| Formula | Space group | Case | experiment | Method | Remark | Mean atomic volume [Å3/atom] |
|---|---|---|---|---|---|---|
| titanium monoantimonide | P213 | - | TiSb (P63/mmc): volume 22.91 Å³/atom (diffraction) | HSE | - | 19.2 |
| TiFePt2 | I4/mmm | - | - | r²SCAN-L | - | 14.6 |
| Ba2HfNbO6 | Fm-3m | +1% biaxial strain in the (111) plane | - | GGA-PBEsol | - | 14.0 |
| FePtSe4 | P21/c | - | - | r²SCAN | doubtful | 17.7 |
| In4NP2As | C2 | - | - | GFN1-xTB (tight binding) | - | 23.9 |
| WMoN2 | R-3m | - | - | GGA-PBEsol | - | 9.9 |
| SrAu3Sn | P4/nmm | - | - | SevenNet-0 (machine-learned potential) | - | 24.9 |
| Ba2RuFeO6 | Fm-3m | -1.5% uniaxial strain along [111] | - | GGA-PBEsol | - | 12.5 |
| Ti4InN2S | P-6m2 | +2.4% biaxial strain in the (11-20) plane | - | PET-OMat-S (machine-learned potential) | - | 13.9 |
| VCoSi | Pnma | +3% biaxial strain in the (010) plane | unstrained VCoSi (Pnma): volume 12.23 Å³/atom (293 K, diffraction) | MACE-MPA-0 (machine-learned potential) | - | 12.2 |
| NaBeP | P63/mmc | - | - | optPBE-vdW | - | 17.3 |
| CoSn4 | P4/nbm | +1% biaxial strain in the (001) plane | - | HSE | - | 22.1 |
| AgAl3Bi2Se2 | P-4m2 | - | - | r²SCAN | - | 28.3 |
| Ru7Co | Fm-3m | -0.8% biaxial strain in the (001) plane | - | GFN1-xTB (tight binding) | - | 13.4 |
| Ba2YZrO6 | C2/m | at 10 GPa | - | MACE-MPA-0 (machine-learned potential) | - | 15.2 |
| Sc2TeSe | R3m | R3m order with 40% unlike pairs | - | GGA-PBEsol | - | 21.8 |
| Lu6CN2 | C2/m | - | - | HISS | - | 19.3 |
| Pb3CdSSe3 | P4mm | +1% biaxial strain in the (001) plane | - | WC | - | 27.3 |
| InSnBi | Fddd | - | - | PET-OMat-S (machine-learned potential) | - | 30.6 |
| Sr2Rh2GeSi | P4mm | - | - | DFT-LDA | doubtful: it relaxed to a cell whose proportions differ from the given one's by over 8% | 22.6 |
| PdSn3 | Pmmn | +0.5% biaxial strain in the (001) plane | unstrained PdSn3 (Cmce): volume 22.60 Å³/atom (diffraction) | GGA-PBEsol | - | 22.9 |
| SrCaPt2O6 | C2/m | - | - | SevenNet-0 (machine-learned potential) | - | 12.3 |
| C3H5N9 | P-1 | - | volume 9.92 Å³/atom (150 K, diffraction) | r²SCAN+D3(BJ) | - | 9.6 |
| Zr3Ge | Pm-3n | - | - | PET-OMat-S (machine-learned potential) | - | 20.7 |
| FeB2 | R-3m | - | FeB2 (P6/mmm): volume 8.12 Å³/atom (diffraction) | rMS-RPBEl | - | 7.5 |
| W2MoVTe8 | P3m1 | - | - | rev-vdW-DF2 | - | 25.4 |
| CdLa2MnO6 | R-3 | - | - | optPBE-vdW | - | 13.3 |
| SnCd2HgS4 | I-42m | - | - | GGA-PBEsol | - | 26.9 |
| zirconium dioxide | Pbcn | - | ZrO2 (P21/c): volume 11.72 Å³/atom (diffraction) | GGA-PBEsol | - | 12.2 |
| Ag2CuS2 | P21/c | - | - | PET-OMAD-S (machine-learned potential) | - | 17.3 |
| Pb2ZrO2Se2 | I4/mmm | +2% uniaxial strain along [110] | - | PET-OMAD-S (machine-learned potential) | - | 20.2 |
| rock-salt gallium(II) telluride | Fm-3m | - | GaTe (C2/m): volume 29.94 Å³/atom (diffraction) | DFT-LDA | - | 23.7 |